DFT results

ScZnAlO4 (space group R3m) was studied in DFT (PBEsol), where its calculated band gap equals 3.17 eV.
As measured, KTa0.5Nb0.5O3 (alloy) has a band gap of 3.6 eV. K2TaNbO6 (space group P4/mmm) was studied in DFT (r2SCAN), where its calculated band gap equals 2.00 eV.
YSi2TaO8 (space group I-4m2) was studied in LAK, where its mean electron mass equals 2.07 electron masses.
Pb2InVO6 (space group P4/mmm) was studied in DFT (LDA), where its lattice constant a equals 3.976 Å, its lattice constant c equals 7.868 Å, its density equals 9.027 g/cm³ and its mean distance to the nearest neighbour equals 2.078 Å.
HfWO5 (space group I4mm) was studied in DFT (r2SCAN), where its density equals 5.473 g/cm³, its mean distance to the nearest neighbour equals 1.867 Å, its lattice constant a equals 5.288 Å, its lattice constant c equals 9.597 Å and its mean distance from the Hf site to its 5 nearest neighbours equals 2.002 Å.
Measurements on SiO2 (P3221) find a volume of 12.57 Å³/atom (diffraction). Within rSCAN, fluorite-type SiO2 (space group Fm-3m) is found to have a volume of 7.7 Å³ per atom.
Within DFT (PBEsol), Ca2In3As3 (space group P4mm) (-0.5% uniaxial strain along [110]) is found to have a lattice constant a of 4.419 Å, a lattice constant c of 9.438 Å, a density of 5.851 g/cm³, a mean distance to the nearest neighbour of 2.967 Å, a shortest distance from Ca to its first shell of neighbours of 3.007 Å and a longest distance from Ca to its first shell of neighbours of 3.591 Å.
Ag2In (space group Cm) (+1.2% biaxial strain in the (001) plane) was studied in DFT (PBE), where its density of states within about 0.2 eV of the Fermi level equals 0.254 states/eV per atom, its energy relative to the unstrained cell equals 1.815 meV/atom and its mean in-plane stress, positive in tension equals 1.145 GPa.
As measured, Sn3N4 (Fd-3m) has a density of 7.42 g/cm³ (γ, spinel) and a = 9.037 Å (powder, neutron diffraction). spinel Sn3N4 (space group Fd-3m) was studied in DFT (PBEsol), where its density equals 7.400 g/cm³, its mean distance to the nearest neighbour equals 2.123 Å, its lattice constant a equals 9.045 Å and its shortest distance from Sn to another atom equals 2.098 Å.
CoH (space group Fm-3m) was studied in hybrid DFT (HSE06), where its calculated band gap equals 0.00 eV.
FeCo9 (space group P-6m2) (+4.5% uniaxial strain along [1-100]) was studied in SevenNet-0 (machine-learned potential), where its volume equals 11.1 Å³ per atom.
When TiO2 (rutile, P42/mnm) is measured, the static permittivity is 96. Within DFT (r2SCAN), columbite TiO2 is found to have a static permittivity of 64.6.